Computed values

r2SCAN+rVV10 gives a (201)-oriented surface of β-bismuth monoiodide (C2/m) a surface energy of 0.18 J/m2.
DFT-PBEsol predicts that a (131)-oriented surface of BaAg4Cd (Cmmm) has a surface energy of 0.73 J/m2.
DFT-HSE06 predicts that PtIr2OsP4Te4 (P1) has a volume of 18.5 Å³/atom.
DFT-r2SCAN gives NaAl4W3Re4O27 (Pc) a volume of 13.0 Å³/atom.
DFT-r2SCAN gives Na2PbNiO4 (C2/c) a bulk modulus of 98 GPa.
optB86b-vdW predicts that indium(III) telluride (P-3m1) has a net moment of 0.00 μB/atom.
DFT-r2SCAN gives lithiated spinel LiTiO2 a ratio of the second-greatest to the greatest of the three principal plasma energies of 1, a share of sunlight that a flat surface absorbs of 60 %, a transmittance of daylight through a film 10 nm thick of 95 %, a plasmonic quality −ε1/ε2 at 633 nm of 1.12, a reflectance at 633 nm of 49 % and a mean ε2 of the transitions between bands from 800 to 2500 nm of 16.2.
DD-r2SCANH with spin-orbit coupling gives chalcopyrite-type zinc germanium phosphide a theoretical band gap of 1.88 eV. Measurements on it find a band gap of 2.0 eV (single crystal, absorption edge and electroreflectance).
DFT-r2SCAN predicts that AlSi2ON3 (P21/m) has a bulk modulus of 218 GPa.
DFT-r2SCAN gives Ir3Bi2SeS (R3m) an energy of formation of -0.04 eV/atom.
DFT-r2SCAN predicts that a (100)-oriented surface of Ba3Sc2Ir2O12 (Pn-3m) has a surface energy of 1.17 J/m2.
r2SCAN+rVV10, for the best-conducting or the mean polarisation predicts that BaHg (Pm-3m) has an energy of the lowest plasmon for the best-conducting or the mean polarisation of 3.73 eV.
DFT-r2SCAN predicts that Cu6Zn6Al (I4/mmm) has a phonon-limited resistivity at 300 K of 5.3 μΩ cm.
DFT-r2SCAN gives Ba2Si3Te2O12 (Fdd2) a net moment of 0.00 μB/atom.
DFT-r2SCAN gives Mg3Cd3In (R3) a density of 5.69 g/cm³, an energy above competing phases of 42 meV/atom and a states at Fermi level of 0.33 per eV per atom.
r2SCAN+rVV10 predicts that tetragonal thallium indium ditelluride (I4/mcm) (temperature: 300) has a lattice thermal conductivity along c at 300 K by the Boltzmann equation in r2SCAN of 1.01 W/(m K). In the lab, TlInTe2 (I4/mcm) shows a thermal conductivity of 0.5 W/(m K) (295 K).